Computed values

PBEsol+D3(BJ) predicts that β-SbO2 (space group C2/c) (ε_[001] = +1.6%, uniaxial) has a m_e* of 0.77 m_0.
r2SCAN gives Co2Ru2NbTa (space group Imm2) (ε_[010] = -1.5%, uniaxial) a calculated E_g of 0.00 eV.
PBE gives Nb2CN (space group R-3m) (remark: doubtful: it includes the strain energy of another functional's geometry) a total-energy difference E − E(ordered P4/mmm) of -40.71 meV/atom.
HSE06@PBE predicts that Rh4ZnMgO8 (space group F-43m) has a calculated E_g^dir of 2.541 eV.
PBEsol gives NiPtCo2Si4 (space group Pm) (pressure: 1.5 GPa) a longest center-to-vertex distance in the Si coordination polyhedron of 2.696 Å and a (V − V_0)/V_0 of -0.737 %.
LDA predicts that RePtSe4 (space group P3m1) (pressure: 3 GPa) has a mean density of states in a window of roughly ±0.2 eV centred on E_F of 0.629 states/eV per atom, a DOS spin polarization near E_F of 58.67 % and a largest local spin magnetic moment μ_spin of 0.701 μ_B.
PBEsol gives Ga2La (space group P6/mmm) a mean density of states in a window of roughly ±0.2 eV centred on E_F of 0.577 states/eV per atom and a ⟨v_F⟩ of 4.517 10⁵ m/s.
WC predicts that Zn2CdMgO4 (space group P3m1) (ε_biax = +2.25% in the (11-20) plane) has a calculated E_g^dir of 0.383 eV.
PET-OMAD-S (machine-learned potential) gives SiPd (space group F-43m) an elastic stiffness constant C11 of 109.2 GPa, an elastic stiffness constant C12 of 104.8 GPa and an elastic stiffness constant C44 of -0.37 GPa.
When ScN (Fm-3m) at ambient pressure is measured, a = 4.498 Å (powder X-ray diffraction). When ScN (cubic, Fm-3m) at ambient pressure is measured, the density is 4.21 g/cm³ (theoretical (fully dense) density). PBEsol predicts that ScN (space group Fm-3m) (at 9 GPa) has a lattice parameter a of 4.408 Å, a density ρ of 4.574 g/cm³, a mean nearest-neighbor separation of 2.204 Å and an average distance from the Sc site to its 6 nearest neighbors of 2.204 Å.
PBEsol predicts that GeCO4 (space group P2) has a lowest optical phonon frequency at Γ (imaginary shown as negative) of 64.49 cm-1.
PBE gives chalcopyrite ZnGeAs2 a lowest optical phonon frequency at Γ (imaginary shown as negative) of 66.15 cm-1.
PBE predicts that TiGe2O6 (space group C222) has a calculated E_g^dir of 4.089 eV.
PET-OMat-S (machine-learned potential) gives NiCoPt2 (space group I-4m2) an elastic stiffness constant C44 of 100.2 GPa, a VRH Poisson's ratio of 0.315, a polycrystalline longitudinal sound velocity of 4.298 km s⁻¹, a v_t (polycrystal) of 2.232 km s⁻¹ and a Debye temperature Θ_D from the average sound velocity of 313.0 K.
PW91 predicts that Nb2SiS (space group Imm2) (on the lattice of Nb2GeS) (remark: doubtful) has a mean density of states in a window of roughly ±0.2 eV centred on E_F of 0.193 states/eV per atom.
rev-vdW-DF2 gives thortveitite-type In2Ge2O7 (space group C2/m) (remark: doubtful) a hole effective mass (harmonic mean over directions) of 1.276 m_0.